Computed values

| compound | space group | measured | functional | remark | result |
|---|---|---|---|---|---|
| Hg2Mg2SSe3 | P3m1 | - | r2SCAN+D3(BJ) | doubtful | mean electronic dielectric constant ε∞ 6.660; directionally averaged long-wavelength refractive index 2.581 |
| face-centered cubic platinum | - | plasma energy = 5.15 eV (Drude fit by eye to infrared optical constants) | vdW-DF3-opt1 | - | DOS within ~0.2 eV of EF 1.835 states/eV per atom; average vF 4.242 10⁵ m/s; direction-averaged Drude plasma frequency 8.742 eV; orientation-averaged ρλ product 3.525 10⁻¹⁶ Ω m² |
| Cu2V | Cmcm | - | PBEsol+DMFT | - | theoretical band-gap energy 0.00 eV |
| ilmenite-type lithium metaarsenate | - | - | DFT (PBEsol) | - | lowest optical phonon frequency at Γ (imaginary shown as negative) 199.8 1/cm; average κL at 300 K 19.38 W/m·K; phonon thermal conductivity κph in the plane normal to c at 300 K 26.02 W/m·K; lattice thermal conductivity κL along c at 300 K 6.110 W/m·K; directionally averaged lattice thermal conductivity at 300 K without isotope scattering 19.46 W/m·K |